First-principles data

## MgCdPt4Ga2 (space group Cmmm)
DFT (PBEsol) results
electronic DOS in a window of about ±0.2 eV centered on the Fermi energy: 0.243 states/eV per atom

## BaMg5Ni2 (space group Immm), fixed BaMg5Au2 cell
DFT (PBEsol) results
electronic DOS in a window of about ±0.2 eV centered on the Fermi energy: 0.655 states/eV per atom

## MgCN2 (space group R-3m), -3% axial strain in the [0001] direction
HSE06 hybrid DFT results
average transverse strain: 1.017 %

## CaNi2AlSi (space group I-4m2), on the lattice of CaNi2AlGa
HSE06 hybrid DFT results
electronic DOS in a window of about ±0.2 eV centered on the Fermi energy: 0.394 states/eV per atom

## tetragonal scheelite BiVO4 (space group I4_1/a), -3% axial strain in the [001] direction
PET-OMAD-S (machine-learned potential) results
mean atomic volume: 12.4 Å³/atom
experiment: unstrained BiVO4 (Pbcn): volume = 13.44 Å³/atom (diffraction)

## BaNbB4 (space group P6/mmm)
r2SCAN meta-GGA results
mean atomic volume: 11.9 Å³/atom

## Ba2HfZrF12 (space group C222)
r2SCAN meta-GGA results
remark: doubtful
orientationally averaged effective hole mass (harmonic average): 1.880 m_0

## Ni2AuAgSn4 (space group P2/m)
r²SCAN+rVV10 results
electronic DOS in a window of about ±0.2 eV centered on the Fermi energy: 0.414 states/eV per atom

## BaSrRh2O6 (space group P3m1)
rSCAN results
electronic DOS in a window of about ±0.2 eV centered on the Fermi energy: 0.572 states/eV per atom

## HfGeSe (space group P4/nmm)
PET-MAD-S 1.6 (machine-learned potential) results
formation enthalpy: -1.05 eV/atom

## Nb2IrCo (space group R-3m)
DFT (PBEsol) results
mean atomic volume: 15.1 Å³/atom

## Ag2SnS2Te (space group Cmc2_1), +1.5% axial strain in the [100] direction
MACE-MPA-0 (machine-learned potential) results
mean atomic volume: 28.0 Å³/atom

## W (space group Pm-3n), -1% uniaxial strain along [111]
GFN1-xTB (tight binding) results
mean atomic volume: 17.7 Å³/atom
experiment: unstrained W (Pm-3n): volume = 16.42 Å³/atom (diffraction)

## CaMgCo4 (space group F-43m)
PBEsol+DMFT results
largest persistent d-electron local moment in the paramagnet: 0.686 μ_B
largest equal-time local magnetic moment of any d shell: 1.515 μ_B
quasiparticle mass enhancement factor m*/mb: 2.373

## Ti2Nb2WRu3 (space group P4mm), P4mm ordering, 33% unlike pairs
HSE06 hybrid DFT results
electronic DOS in a window of about ±0.4 eV centered on the Fermi energy: 0.351 states/eV per atom

## GeGaBiSe (space group P3m1), fixed GeGaSbSe cell
r²SCAN+D3(BJ) results
bulk modulus K: 34 GPa